Crystal	Space group	System	Method	Remark	Result	experiment
inyoite (CaB3O3(OH)5·4H2O)	-	-	vdW-DF2	-	elastic constant C33 48.0 GPa; elastic constant C44 17.7 GPa; elastic constant C66 12.3 GPa	-
BiPS4	Ibca	-	r2SCANh	-	lattice constant a 11.199 Å; lattice constant b 10.655 Å; lattice constant c 19.931 Å	a = 10.601, b = 11.112, c = 19.661 Å (diffraction, on the paper's own axes)
Ca10Ge16B6O51	Pba2	-	MS2	-	volume 11 Å³/atom	-
CsYHgSe3	Cmcm	-	HSE06	-	formation energy -1.4 eV/atom	-
B1 RbF	-	-	HSE06+D3	-	highest phonon at Γ with LO-TO splitting 282 cm⁻¹; LO phonon at Γ 282 cm⁻¹	zone-centre LO phonon = 286 cm⁻¹ (NaCl structure, 80 K, inelastic neutron scattering)
Na2SrGeS4	R3c	-	r2SCAN-L	-	volume 23 Å³/atom	volume = 23.15 Å³/atom (296 K, diffraction)
c-BN	-	-	r2SCAN+D3	-	volume 6 Å³/atom	volume = 5.91 Å³/atom (diffraction)
Ta5Ge3	I4/mcm	on the r2SCAN structure	RPA	-	formation energy -0.4 eV/atom	-
chalcopyrite CuGaS2	-	-	optB86b-vdW	-	bulk modulus 81 GPa	bulk modulus = 94 GPa (chalcopyrite)
Eu	Im-3m	-	r2SCAN+D4	-	longitudinal speed of sound 2.21 km/s; transverse speed of sound 1.29 km/s; Debye temperature 118 K	Eu (phase not stated): Debye temperature = 118 K (from elastic constants, at 0 K)
scheelite LiLuF4	-	-	LDA	-	bulk modulus 103 GPa	bulk modulus = 85 GPa (tetragonal I4_1/a, Birch-Murnaghan fit to experimental P-V data)
periclase (MgO)	-	using r2SCAN+D4 cell and atomic positions	r2SCAN	-	electronic permittivity 2.99	electronic permittivity = 2.95 (rocksalt, single crystal, 295 K, infrared reflectance)
rutile NiF2	-	-	r2SCAN+U, Reuss's bound at 300 K	-	bulk modulus 119 GPa	bulk modulus = 119 GPa
schafarzikite (FeSb2O4)	-	-	rev-vdW-DF2	-	volume 15 Å³/atom	volume = 15.58 Å³/atom (diffraction)
Tl2Hg3S4	C2/c	on the r2SCAN+rVV10 structure	DD-r2SCANH with spin-orbit coupling	-	computed band gap 2.4 eV	optical gap = 2.05 eV (at an unstated temperature)
Na2In2GeSe6	Cc	-	HSEsol	-	lattice constant a 12.582 Å; lattice constant b 8.226 Å; lattice constant c 12.790 Å; cell angle β 108.48 degrees	-
Re4Si7	Cm	-	r2SCANh	-	formation energy -0.5 eV/atom	-
mullite-type BiMn2O5	-	-	r2SCAN+D3, Reuss's bound, as under hydrostatic pressure	-	bulk modulus 146 GPa	bulk modulus = 138 GPa (synchrotron powder XRD in diamond anvil cell)
LaVO4	P2_1/c	-	r2SCAN+D3	the highest polar mode's	TO phonon at Γ 889 cm⁻¹	-
lacunar spinel GaNb4S8	-	-	PBE+D3	-	volume 19 Å³/atom	volume = 19.15 Å³/atom (50 K, diffraction)
NaV2O4	C2/c	-	r2SCAN	-	lattice constant a 11.742 Å; lattice constant b 5.760 Å; lattice constant c 5.066 Å; cell angle β 107.33 degrees	-
CaGa2O4	Pna2_1	-	PBE	-	computed band gap 3.0 eV	-
Fe2P-type Pt2Ge	P-62m	-	r2SCAN	-	formation energy -0.4 eV/atom	-
Ni2VGa	Fm-3m	-	rev-vdW-DF2	-	volume 12 Å³/atom	volume = 12.23 Å³/atom (diffraction)